crystal & space group & system & method & remark & result & measured \\
\hline
monoclinic Cd$_{2}$Hg$_{4}$Te$_{7}$Zn & Cm, no. 8 & bismuth replacing tellurium (Bi$_{Te}$) (site 4 of 7), 1 out of 21 & r2SCAN meta-GGA & - & length of lattice vector a 7.963 Å; b 4.600 Å; mean distance between the dopant and its 4 nearest neighbours 2.779 Å; change in average atomic volume 0.228 % & - \\
IrPtNi2Al4 & I4mm & - & r2SCAN meta-GGA & - & length of lattice vector a 4.061 Å; cell parameter along the c axis 12.60 Å; ρ 9.793 g cm⁻³; mean nearest-neighbour distance 2.535 Å; minimum interatomic distance 2.521 Å & - \\
triclinic Ge$_{13}$Sn & P1, no. 1 & - & r2SCAN meta-GGA & - & length of lattice vector a 4.058 Å; b 9.081 Å; cell parameter along the c axis 9.944 Å & - \\
hexagonal lanthanum(III) bromide & - & selenium replacing bromine (Se$_{Br}$), 1 out of 18 & r2SCAN meta-GGA & - & length of lattice vector a 8.069 Å; cell parameter along the c axis 4.506 Å; mean distance between the dopant and its 3 nearest neighbours 3.095 Å; change in average atomic volume 0.411 % & - \\
L21 AlCo$_{2}$Ti & - & molybdenum replacing cobalt (Mo$_{Co}$), 1 out of 16 & r2SCAN meta-GGA & doubtful & length of lattice vector a 5.828 Å; mean distance between the dopant and its 8 nearest neighbours 2.563 Å; change in average atomic volume 1.477 % & - \\
cubic palladium diselenide & Pa$\bar{3}$, no. 205 & lutetium replacing palladium (Lu$_{Pd}$), 1 out of 8 & r2SCAN meta-GGA & - & length of lattice vector a 6.313 Å; mean distance between the dopant and its 6 nearest neighbours 2.810 Å; change in average atomic volume 3.684 % & - \\
beta-calcium nitride & - & - & r2SCAN meta-GGA & - & length of lattice vector a 6.161 Å; cell parameter along the c axis 16.51 Å; ρ 2.721 g cm⁻³; mean nearest-neighbour distance 2.402 Å; minimum interatomic distance 2.402 Å & a = 6.199, c = 16.63 Å; Ca3N2 (cubic, Ia-3): density = 2.54 g/cm³ \\
mitrofanovite Pt3Te4 & R-3m & I substituting for Te (site 1 of 2), 1 in 16 & r2SCAN meta-GGA & - & length of lattice vector a 4.008 Å; cell parameter along the c axis 37.35 Å; mean distance between the dopant and its 3 nearest neighbours 2.808 Å; change in average atomic volume 1.019 % & - \\
trigonal OZr$_{2}$ & P$\bar{3}$1m, no. 162 & - & r2SCAN meta-GGA & - & length of lattice vector a 5.629 Å; cell parameter along the c axis 5.211 Å & - \\
cubic Cr$_{15}$Ge & Pm$\bar{3}$m, no. 221 & - & DFT (PBEsol) & - & length of lattice vector a 5.653 Å & - \\
tetragonal Ga$_{2}$S$_{2}$Se$_{2}$Zn & P$\bar{4}$2m, no. 111 & - & DFT (PBEsol) & - & length of lattice vector a 5.297 Å; cell parameter along the c axis 10.86 Å; ρ 4.653 g cm⁻³; mean nearest-neighbour distance 2.357 Å; mean interatomic distance between gallium and its 4 nearest neighbouring atoms 2.361 Å & - \\
orthorhombic FeRbS$_{2}$ & Immm, no. 71 & - & r2SCAN meta-GGA & - & length of lattice vector a 5.413 Å; b 6.937 Å; cell parameter along the c axis 11.54 Å & - \\